DFT results

| Compound | Functional | Lattice thermal conductivity along a at 300 K by the Boltzmann equation in r2SCAN [W/(m K)] | Lattice thermal conductivity along b at 300 K by the Boltzmann equation in r2SCAN [W/(m K)] | Lattice thermal conductivity along c at 300 K by the Boltzmann equation in r2SCAN [W/(m K)] | Free path beyond which half of the heat is carried at 300 K by the Boltzmann equation in r2SCAN [nm] | Mean lattice thermal conductivity with one isotope of each element at 300 K by the Boltzmann equation in r2SCAN [W/(m K)] | Share of the heat-carrying phonons' scattering that is by four-phonon collisions at 300 K by the Boltzmann equation in r2SCAN [%] | expt. |
|---|---|---|---|---|---|---|---|---|
| half-Heusler ZrNiSn | r2SCAN+rVV10 | 18.45 | 18.45 | 18.45 | 48.3 | 20.54 | 4.0 | thermal conductivity 8.8 W/(m K) (300 K), thermal conductivity 11.4 W/(m K) (half-Heusler, 298 K) |